Computed values

1T-TiSe<sub>2</sub>; LAK; volume 24 Å³/atom; vs measured: volume 21.80 Å³/atom (diffraction)
B2 AlSc (space group Pm-3m); r2SCAN0; volume 19 Å³/atom
Re<sub>2</sub>O<sub>7</sub> (space group P2<sub>1</sub>2<sub>1</sub>2<sub>1</sub>); rVV10; volume 14 Å³/atom; vs measured: volume 14.38 Å³/atom (diffraction)
CsSbS2 (space group P21/c); r2SCAN+rVV10; volume 32 Å³/atom; vs measured: volume 32.64 Å³/atom (diffraction)